Computed values

PBE gives GeCO4 (F-43m) (remark: doubtful) a theoretical smallest direct gap of 2.823 eV. HSE06@PBE predicts that ordered Sn0.25Ge0.75S0.5Se0.5 (#6) ((001) plane strained biaxially by +0.8%) has a theoretical smallest direct gap of 1.577 eV. r²SCAN0 gives AgScSb2O7 (#119) (at 2.5 GPa) a theoretical smallest direct gap of 1.808 eV. Measurements on AlN (F-43m) find a smallest direct gap of 5.93 eV (film, spectroscopic ellipsometry). HSE06 predicts that AlN (Fm-3m) has a theoretical smallest direct gap of 7.332 eV.